First-principles data

1. FrCuNpTe3 [Cmcm]: HSE06 computed band gap 1.0 eV
2. Cs2BrCl [Cmmm]: PBE computed band gap 4.0 eV
3. MoO3 [Cmcm]: r²SCAN computed band gap 0.3 eV [observed: MoO3 (Pnma): band gap 2.8 eV (powder, diffuse reflectance)]
4. KNaBiAs [P21/c]: HSE06 computed band gap 0.2 eV
5. La2CuInSe5 [Cmc21]: r²SCAN+rVV10 computed band gap 0.2 eV
6. Bi1 Cl1 O2 Pb1 [Cmcm, orthorhombic]: HSE06 computed band gap 3.2 eV [observed: optical gap 2.45 eV (at an unstated temperature, by diffuse reflectance, on a powder)]
7. Al1 K3 O6 Sb2 [P-3m1, trigonal]: HSE06 computed band gap 3.5 eV
8. As2Se3 [R-3m]: r²SCAN+rVV10 computed band gap 0.6 eV [observed: As2Se3 (phase not stated): optical gap 1.78 eV (single crystal, 298 K, photon energy where absorption coefficient is 100 cm-1)]
9. C1 Nb2 Ti3 [I4/mmm, tetragonal]: r²SCAN computed band gap 0.0 eV
10. Cl5 Nb1 Te2 [P-1, triclinic]: HSE06 computed band gap 0.3 eV
11. Cs2 Pd3 S4 [Fmmm, orthorhombic]: HSE06 computed band gap 2.4 eV
12. Co1 Cu1 F6 Na2 [P-1, triclinic]: r²SCAN computed band gap 0.4 eV
13. Rb2CuTaSe4 [C2]: HSE06 computed band gap 2.6 eV
14. tetragonal NaYbW2O8 [I-4, tetragonal]: HSE06 computed band gap 4.3 eV
15. Ag1 S2 Y1 [I41md, tetragonal]: PBE computed band gap 0.8 eV
16. Ag1 B2 O6 Pa1 [R-3, rhombohedral]: HSE06 computed band gap 4.1 eV
17. Ag2 Se4 W1 [I-42m, tetragonal]: DD-r²SCANH with spin-orbit coupling computed band gap 1.9 eV
18. Nb1 O4 Rh1 [Cmmm, orthorhombic]: r²SCAN computed band gap 0.0 eV
19. Ba1 O6 V2 [C222, orthorhombic]: DD-r²SCANH with spin-orbit coupling computed band gap 5.6 eV
20. Al2 Cu5 Mg1 [P4/mmm, tetragonal]: PBE computed band gap 0.0 eV
21. Al4 Cd2 Nb3 Zr5 [Pmm2, orthorhombic]: r²SCAN computed band gap 0.0 eV
22. I1 La1 Se1 [R-3m, rhombohedral]: HSEsol computed band gap 3.3 eV
23. Cs1 Cu1 K2 O2 [P42/m, tetragonal]: r²SCAN computed band gap 1.9 eV
24. K1 Pt2 S3 [R-3m, rhombohedral]: HSEsol computed band gap 2.2 eV